Simulation summary

When Mn2W5 [C2/m] is calculated with MACE-MPA-0 (machine-learned potential), the atomic volume is 15 A^3/atom. We ran r2SCAN+rVV10 on CoNi2In3 [P-3m1] and found that its atomic volume is 15 A^3/atom. We ran HSE06 on β-Y2Si2O7 [C2/m] and found that its atomic volume is 13 A^3/atom. Experiment gives Y2Si2O7 (C2/m) a volume of 12.92 Å³/atom (280 K, diffraction). When rhombohedral LiLuTe2 [#166] is calculated with r2SCAN, the atomic volume is 28 A^3/atom. We ran r2SCAN on NbMoRu2Co2 [Cm] and found that its atomic volume is 13 A^3/atom. We ran PBEsol on SrAuCuGe2 [I-4m2] and found that its atomic volume is 20 A^3/atom. We ran AM05 on trigonal Nb3ZrBi2P2 [#156] and found that its atomic volume is 20 A^3/atom. We ran LDA on tetragonal TiSnO4 [#119] and found that its atomic volume is 13 A^3/atom. We ran PBEsol on rhombohedral BaPd2Ga [#166] and found that its atomic volume is 23 A^3/atom. We ran MACE-MPA-0 (machine-learned potential) on Zr2FeIr2CoAl2 [P-4m2] and found that its atomic volume is 15 A^3/atom. We ran PET-OMat-S (machine-learned potential) on cubic Ca2ZnSn [#225] and found that its atomic volume is 27 A^3/atom. We ran PBEsol on Ti3W2Rh [P4/mmm] and found that its atomic volume is 15 A^3/atom. When defect chalcopyrite HgGa2Se4 [#82] is calculated with MACE-MPA-0 (machine-learned potential), the atomic volume is 27 A^3/atom. We ran LDA on tetragonal Mg3Cu4In [#139] and found that its atomic volume is 15 A^3/atom. When Cs4PtO4 [C2/m] is calculated with r2SCAN, the atomic volume is 24 A^3/atom. We ran PBEsol on CoNi2Se4 [C2/m] and found that its atomic volume is 16 A^3/atom. We ran PBEsol on Ca3CoO [Pm-3m] and found that its atomic volume is 20 A^3/atom. We ran HSE06 on tetragonal NbAs [#109] (uniaxial strain ε = -2.25% along [110]) and found that its atomic volume is 17 A^3/atom. Experimentally, unstrained NbAs (I41md) has a volume of 17.39 Å³/atom (diffraction). We ran HSE06 on tetragonal Hg3Zn2S5 [#119] (uniaxial strain ε = -0.5% along [001]) and found that its atomic volume is 23 A^3/atom. We ran MS2 on cubic LuRuZn4 [#216] and found that its atomic volume is 15 A^3/atom. We ran PET-OMat-S (machine-learned potential) on orthorhombic Cd2FeHgTe4 [#25] and found that its atomic volume is 34 A^3/atom. We ran PBEsol on HfZrLiCuSn4 [Pmm2] and found that its atomic volume is 20 A^3/atom. We ran MACE-MPA-0 (machine-learned potential) on monoclinic NbRu3O8 [#12] (pressurized to 5 GPa) and found that its atomic volume is 11 A^3/atom. We ran optB88-vdW on tetragonal YPt3Ge [#99] and found that its atomic volume is 19 A^3/atom. We ran PBEsol on orthorhombic Hf2Pt3Mn3 [#47] and found that its atomic volume is 15 A^3/atom. We ran PBEsol on orthorhombic Cs3RbSe2 [#72] and found that its atomic volume is 46 A^3/atom. When monoclinic SnCu3O4 [#7] is calculated with PBEsol, the atomic volume is 12 A^3/atom. When rosiaite-type NiSb2O6 [#162] (pressurized to 3 GPa) is calculated with PBEsol, the atomic volume is 11 A^3/atom. When hexagonal Y2NiGe3 [#191] (-1.5% biaxial strain parallel to (11-20)) is calculated with PET-OMat-S (machine-learned potential), the atomic volume is 19 A^3/atom. We ran PET-OMat-S (machine-learned potential) on trigonal CdMg5Se6 [#156] and found that its atomic volume is 27 A^3/atom. We ran SOGGA11 on Sn3Ge3Se5Te [P4mm] (-0.8% biaxial strain in the (001) plane) and found that its atomic volume is 24 A^3/atom. We ran PBEsol on Ca3MgFe2O9 [P-3m1] and found that its atomic volume is 11 A^3/atom.